{"formula": "ScNbS₄ (scandium niobium sulfide)", "sg": "P2/c", "xc": "SevenNet-l3i5 (machine-learned potential)", "remark": "without LO-TO splitting", "highest optical phonon frequency at Γ [cm^-1]": 377}
{"formula": "inverse perovskite Ce₃InN", "xc": "MACE-MPA-0 (machine-learned potential)", "remark": "without LO-TO splitting", "highest optical phonon frequency at Γ [cm^-1]": 297}
{"formula": "tin ditelluride", "sg": "P6₃/mmc", "case": "using the TiTe₂ cell parameters", "xc": "r2SCAN+rVV10", "remark": "without LO-TO splitting", "highest optical phonon frequency at Γ [cm^-1]": 127}
{"formula": "BaMgSnSe₄ (barium magnesium tin selenide)", "sg": "P4/nbm", "case": "using the BaMgTiSe₄ cell parameters", "xc": "DFT-PBEsol", "remark": "without LO-TO splitting", "highest optical phonon frequency at Γ [cm^-1]": 333}
{"formula": "CaClMgSb", "sg": "R3̄m", "xc": "rVV10", "remark": "without LO-TO splitting", "highest optical phonon frequency at Γ [cm^-1]": 253}
{"formula": "Ti-Ta-Nb compound TiTa₂Nb₅", "sg": "I4/mmm", "xc": "DFT-PBEsol", "remark": "without LO-TO splitting", "highest optical phonon frequency at Γ [cm^-1]": 214}
{"formula": "Sc₅AlN₆ (scandium aluminum nitride)", "sg": "Pmmm", "xc": "DFT-r2SCAN", "remark": "without LO-TO splitting", "highest optical phonon frequency at Γ [cm^-1]": 714}
{"formula": "indium antimonide", "sg": "P4₂/mnm", "xc": "DFT-r2SCAN", "remark": "without LO-TO splitting", "highest optical phonon frequency at Γ [cm^-1]": 189, "observed": "InSb (zinc blende, F-43m): highest zone-centre phonon 180 cm⁻¹ (Raman spectroscopy)"}
{"formula": "CdCuOS", "sg": "P4/nmm", "xc": "DFT-PBEsol", "remark": "without LO-TO splitting", "highest optical phonon frequency at Γ [cm^-1]": 577}
{"formula": "BrCl₃Zr", "sg": "Pmn2₁", "xc": "MACE-MPA-0+D3(BJ) (machine-learned potential)", "remark": "without LO-TO splitting", "highest optical phonon frequency at Γ [cm^-1]": 408}
{"formula": "MgPbSSe", "sg": "R3m", "xc": "DFT-r2SCAN", "remark": "without LO-TO splitting", "highest optical phonon frequency at Γ [cm^-1]": 233}
{"formula": "lanthanum oxide", "sg": "R3̄c", "xc": "DFT-r2SCAN", "remark": "without LO-TO splitting", "highest optical phonon frequency at Γ [cm^-1]": 515, "observed": "La2O3 (P-3m1): highest zone-centre phonon 408 cm⁻¹ (single crystal, Raman spectroscopy)"}
{"formula": "Ti-W compound TiW", "sg": "P4/nmm", "xc": "PET-OMAD-S (machine-learned potential)", "remark": "without LO-TO splitting", "highest optical phonon frequency at Γ [cm^-1]": 267}
{"formula": "In4AlSb3As2", "sg": "Imm2", "xc": "DFT-PBEsol", "remark": "without LO-TO splitting", "highest optical phonon frequency at Γ [cm^-1]": 305}
{"formula": "AlAsInP", "sg": "Pmc2₁", "xc": "DFT-PBEsol", "remark": "without LO-TO splitting", "highest optical phonon frequency at Γ [cm^-1]": 402}
{"formula": "HfTiCoNi", "sg": "Amm2", "xc": "DFT-HSE06", "remark": "without LO-TO splitting", "highest optical phonon frequency at Γ [cm^-1]": 251}
{"formula": "Sn3Pb2Si3", "sg": "Amm2", "case": "at 3 GPa", "xc": "DFT-HSE06", "remark": "without LO-TO splitting", "highest optical phonon frequency at Γ [cm^-1]": 428}
{"formula": "rhombohedral aluminum carbide", "case": "uniaxially strained by -1.2% along [112̄0]", "xc": "DFT-r2SCAN", "remark": "without LO-TO splitting", "highest optical phonon frequency at Γ [cm^-1]": 885, "observed": "unstrained Al4C3 (R-3m): highest zone-centre phonon 864.4 cm⁻¹ (powder, Raman)"}
{"formula": "Al₄Bi₃Sb", "sg": "P4̄3m", "xc": "DFT-r2SCAN", "remark": "without LO-TO splitting", "highest optical phonon frequency at Γ [cm^-1]": 325}
{"formula": "SrNiLiGa", "sg": "R3m", "xc": "DFT-PBEsol", "remark": "without LO-TO splitting", "highest optical phonon frequency at Γ [cm^-1]": 410}
{"formula": "CrMn2Ga", "sg": "Fm-3m", "case": "-1.2% biaxial strain in the (001) plane", "xc": "DFT-r2SCAN", "remark": "doubtful: the run may have ended in a false, metastable or unconverged electronic or spin state; without LO-TO splitting", "highest optical phonon frequency at Γ [cm^-1]": 253}
{"formula": "ScZr₂N₃ (scandium zirconium nitride)", "sg": "P3̄m1", "xc": "DFT-r2SCAN", "remark": "without LO-TO splitting", "highest optical phonon frequency at Γ [cm^-1]": 540}
{"formula": "Ba₂LiO₃ (barium lithium oxide)", "sg": "Immm", "xc": "DFT-HSE06", "remark": "without LO-TO splitting", "highest optical phonon frequency at Γ [cm^-1]": 404}
{"formula": "Co-Pd-Sn compound Co₂PdSn₄", "sg": "R3̄m", "xc": "DFT-r2SCAN", "remark": "without LO-TO splitting", "highest optical phonon frequency at Γ [cm^-1]": 213}
{"formula": "Ni-Sn compound Ni₃Sn", "sg": "P6₃/mmc", "case": "under biaxial strain of -0.8% in the (0001) plane", "xc": "DFT-r2SCAN", "remark": "without LO-TO splitting", "highest optical phonon frequency at Γ [cm^-1]": 273}
{"formula": "kesterite-type Cu₂GeTe₄Zn", "case": "uniaxially strained by -2% along [100]", "xc": "DFT-PBEsol", "remark": "without LO-TO splitting", "highest optical phonon frequency at Γ [cm^-1]": 213}
{"formula": "β-Ge3N4", "sg": "P63/m", "case": "+1.2% shear strain between [1-100] and [11-20]", "xc": "DFT-PBEsol", "remark": "without LO-TO splitting", "highest optical phonon frequency at Γ [cm^-1]": 890, "observed": "unstrained Ge3N4 (Fd-3m): highest zone-centre phonon 856 cm⁻¹ (powder, Raman spectroscopy)"}
{"formula": "Sr2CuAl", "sg": "R3m", "xc": "DFT-HSE06", "remark": "without LO-TO splitting", "highest optical phonon frequency at Γ [cm^-1]": 244}
{"formula": "AlB₄N₅", "sg": "I4̄m2", "case": "pressure: 7.5 GPa", "xc": "DFT-r2SCAN", "remark": "without LO-TO splitting", "highest optical phonon frequency at Γ [cm^-1]": 1237}
{"formula": "AsBaGeRh₂", "sg": "I4mm", "case": "under biaxial strain of +1.5% in the (001) plane", "xc": "DFT-r2SCAN", "remark": "without LO-TO splitting", "highest optical phonon frequency at Γ [cm^-1]": 248}
{"formula": "LaFe₂Ge₂ (lanthanum iron germanide)", "sg": "I4/mmm", "xc": "DFT-r2SCAN", "remark": "without LO-TO splitting", "highest optical phonon frequency at Γ [cm^-1]": 317}
{"formula": "Sc-Pt-Pd compound Sc₂PtPd", "sg": "P4/mmm", "xc": "DFT-HSE06", "remark": "without LO-TO splitting", "highest optical phonon frequency at Γ [cm^-1]": 307}